DFT results

1. monoclinic Bi7O5F11 (space group #5): B3LYP (remark: it relaxed far from the starting structure) enthalpy of formation -2.10 eV per atom
2. perovskite LaRhO3: vdW-DF2 enthalpy of formation -2.47 eV per atom
3. Cs5P5Se12 (space group P-4): LDA average volume per atom 30.3 Å^3/atom [experimental value: volume = 33.46 Å³/atom (292 K, diffraction)]
4. orthorhombic Cs2Cd3Te4 (space group #72), based on the r²SCAN-rVV10 crystal structure: B3LYP calculated direct gap E_g^dir 2.81 eV [experimental value: band gap = 2.45 eV (single crystal, direct, undoped)]
5. tetragonal NH6AsO4 (space group #122): PBE0 electronic dielectric constant 2.33
6. rhombohedral NaInSe2 (space group #166): optB86b-vdW unit-cell edge length a 4.004 Å, c-axis length 20.905 Å [experimental value: a = 3.972, c = 20.89 Å (CsCl2I type)]
7. pyrite CoS2: r2SCAN average volume per atom 14.1 Å^3/atom [experimental value: volume = 14.16 Å³/atom (295 K, diffraction)]
8. δ-NbNi3: r2SCAN average volume per atom 12.0 Å^3/atom [experimental value: volume = 12.44 Å³/atom (diffraction)]
9. wurtzite ZnO (space group P63mc): revPBE average volume per atom 12.6 Å^3/atom [experimental value: volume = 11.90 Å³/atom (293 K, diffraction)]
10. rhombohedral NdAlO3 (space group #167): HSEsol unit-cell edge length a 5.291 Å, c-axis length 12.788 Å [experimental value: a = 5.321, c = 12.916 Å (powder XRD)]
11. CeN (space group Fm-3m): vdW-DF2 unit-cell edge length a 5.224 Å [experimental value: a = 5.02 Å (NaCl type)]
12. orthorhombic FeOCl (space group #59): revPBE+D3 (remark: D3 may have made this false) average volume per atom 16.3 Å^3/atom [experimental value: volume = 16.47 Å³/atom (diffraction)]
13. cubic Ni2NbSn (space group #225): r²SCANh unit-cell edge length a 6.130 Å [experimental value: a = 6.157 Å (experimental value quoted from Waki et al.)]
14. chalcopyrite CuAlSe2 (space group #122): BEEF-vdW enthalpy of formation -0.63 eV per atom
15. orthorhombic LaNiC2 (space group #38): HSE06+D3 enthalpy of formation -0.33 eV per atom
16. orthorhombic ScSI (space group #59): r²SCAN+rVV10 unit-cell edge length a 3.901 Å, lattice constant b 5.070 Å, c-axis length 8.939 Å